Simulation summary

Experiment gives unstrained YSi2 (P6/mmm) a volume of 17.71 Å³/atom (diffraction). r2SCAN predicts that ThSi2-type YSi2 [I41/amd] (+3.6% biaxial strain in the (001) plane) has a volume of 19 Å³/atom.

HSE06 gives rhombohedral HfW3C2N2 [R-3m, rhombohedral] a formation energy of 0.0 eV/atom.

r2SCAN+rVV10 predicts that trigonal BaY2Se3 [P-3m1, trigonal] (P-3m1-ordered) (remark: doubtful: it includes the strain energy of another functional's geometry) has an energy relative to the C2/m order of 20.98 meV/atom.

LDA predicts that GaCoF6 [R-3] (at 2.5 GPa) has a net magnetic moment of 0.5 μB/atom.

HISS gives Y3MnAl3SiGe [P-6] (spins alternating (10-11) planes) a density of states within about 0.4 eV of the Fermi level of 0.238 states/eV per atom and a largest spin moment on one atom of 3.879 μB.

r2SCAN gives tetragonal FeIr2Al3 [P4/mmm, tetragonal] a spin polarisation near the Fermi level of -23.69 % and a largest spin moment on one atom of 0.139 μB.

PET-OMat-S (machine-learned potential) predicts that trigonal In2Bi2Se5 [P-3m1, trigonal] (remark: doubtful: it includes the strain energy of another functional's geometry) has a formation energy of -0.4 eV/atom.

HISS gives triclinic C10H24Cu2N4O8 [P-1, triclinic] (remark: not the ground state) a net magnetic moment of 0.0 μB/atom.

revPBE0 predicts that rhombohedral MgPb3S3Se [R3m, rhombohedral] ((0001) biaxial strain, ε = +1.5%) has a theoretical smallest direct gap of 1.731 eV and a median energy of the optical transitions of 4.421 eV.

LDA predicts that monoclinic ordered CaAl1.5Ga0.5Te4 [C2, monoclinic] has a theoretical band gap of 1.9 eV.

GW (G₀W₀@PBEsol) predicts that MgZn5S6 [C222] (-2% uniaxial strain along [001]) has a theoretical smallest direct gap of 3.416 eV and a median energy of the optical transitions of 7.535 eV.

r2SCAN+D3(BJ) predicts that Sn3SeS3Te2 [P3m1] has a volume of 26 Å³/atom.

HSE12s gives orthorhombic Pd2CdAuZn [Cmcm, orthorhombic] a density of states within about 0.2 eV of the Fermi level of 0.236 states/eV per atom.

r2SCAN+rVV10 predicts that Pd2Se3 [R-3m] (at 3 GPa) has a theoretical band gap of 0.0 eV.

PET-OMat-S (machine-learned potential) gives monoclinic Sc4SnAsTe2 [P2/m, monoclinic] a formation energy of -1.1 eV/atom.

PET-OMat-S (machine-learned potential) predicts that orthorhombic La3LuPt4Sn2 [Amm2, orthorhombic] has a shear modulus (Hill average) of 27.86 GPa, a Young's modulus (Hill average) of 75.57 GPa, a Poisson's ratio (Hill average) of 0.356, a longitudinal speed of sound in a polycrystal of 3.346 km/s, a transverse speed of sound in a polycrystal of 1.581 km/s and an elastic Debye temperature of 183.7 K.

r2SCAN predicts that WCrNi [Imma] (-1% biaxial strain in the (010) plane) has a lattice constant a of 4.522 Å, a lattice constant b of 4.816 Å, a lattice constant c of 6.758 Å, a density of 13.29 g/cm³, a mean distance to the nearest neighbour of 2.443 Å and a shortest distance from Cr to its first shell of neighbours of 2.261 Å.

SevenNet-l3i5 (machine-learned potential) gives Cr2Co3Ir3 [Fmmm] (+1.5% uniaxial strain along [100]) an energy relative to the unstrained cell of 0.876 meV/atom and a uniaxial stress, positive in tension of 1.559 GPa.

LDA gives rhombohedral AsCl3 [R-3, rhombohedral] (under 6 GPa) (remark: doubtful: it relaxed to a cell whose proportions differ from the given one's by over 8%) a volume of 20 Å³/atom.

HSE03 predicts that monoclinic Pd8AgAu [P2/m, monoclinic] has a density of states within about 0.2 eV of the Fermi level of 1.251 states/eV per atom.

HSE06+D3(BJ) predicts that 1T-Sc2CCl2 has a mean electron effective mass of 0.52 m_e.

vdW-DF-cx gives monoclinic C10H2Cl2O2S2 [P21/c, monoclinic] (under 2 GPa) a theoretical band gap of 0.5 eV.

PET-OMAD-S (machine-learned potential) gives tetragonal Sn2TiO4 [P42/mbc, tetragonal] (+3% axial strain in the [110] direction) an energy relative to the unstrained cell of 4.208 meV/atom and a uniaxial stress, positive in tension of 2.875 GPa.

MACE-MPA-0 (machine-learned potential) gives monoclinic ordered Nb0.5Ta0.5CuAl2 [C2, monoclinic] a lowest optical phonon at the zone centre (negative if imaginary) of 35.12 cm⁻¹.

r2SCAN predicts that tetragonal La3Ni2N6 [I4/mmm, tetragonal] has a density of states within about 0.4 eV of the Fermi level of 0.539 states/eV per atom.

CAM-B3LYP predicts that Cd2Be4Se3Te3 [P3m1] (+1.6% biaxial strain in the (0001) plane) has a theoretical band gap of 4.1 eV.

TASK gives O3-NaScO2 a theoretical band gap of 5.3 eV.

PET-OMat-S (machine-learned potential) gives W2MnPtNi2 [P4mm] (remark: not the ground state) a bulk modulus of 66 GPa.

TPSS predicts that cubic FeIn4 [Im-3m, cubic] has a spin polarisation near the Fermi level of 56.99 % and a largest spin moment on one atom of 1.907 μB.

PBEsol predicts that MgHg2Zn2Te5 [C222] (remark: doubtful: it relaxed to a cell whose proportions differ from the given one's by over 8%) has a formation energy of -0.4 eV/atom.

rSCAN gives tetragonal ZrNi2Al5 [I4/mmm, tetragonal] a density of states within about 0.2 eV of the Fermi level of 0.295 states/eV per atom.

PBEsol gives monoclinic AgCuZn4 [C2/m, monoclinic] ((100) biaxial strain, ε = -3%) a density of states within about 0.2 eV of the Fermi level of 0.213 states/eV per atom and a mean in-plane stress, positive in tension of -4.228 GPa.